{"compound": "aluminium oxide", "space_group": "R3m, No. 160", "experiment": "Al2O3 (R-3c): volume 8.48 Å³/atom (diffraction)", "method": "TM", "volume per atom [A^3/atom]": 9}
{"compound": "Mg2CuAu4", "space_group": "I4/mmm", "method": "PBEsol", "volume per atom [A^3/atom]": 17}
{"compound": "Sc₂Co", "space_group": "I4/mcm, No. 140", "experiment": "volume 19.04 Å³/atom (diffraction)", "method": "r2SCAN", "volume per atom [A^3/atom]": 18}
{"compound": "La4Mg3Ga", "space_group": "R-3m", "system": "+3% uniaxial strain along [1-100]", "method": "r2SCAN", "volume per atom [A^3/atom]": 31}
{"compound": "PbSn2ZnS4", "space_group": "Cm", "system": "-1.5% biaxial strain in the (100) plane", "method": "PBEsol", "volume per atom [A^3/atom]": 24}
{"compound": "Ca4GeAs", "space_group": "P4/mmm", "method": "PET-OMat-S (machine-learned potential)", "volume per atom [A^3/atom]": 30}
{"compound": "Zr₂CO", "space_group": "P4/mmm, No. 123", "method": "LDA", "volume per atom [A^3/atom]": 12}
{"compound": "Nb₃AlC", "space_group": "Pm3̄m, No. 221", "method": "r2SCAN", "volume per atom [A^3/atom]": 16}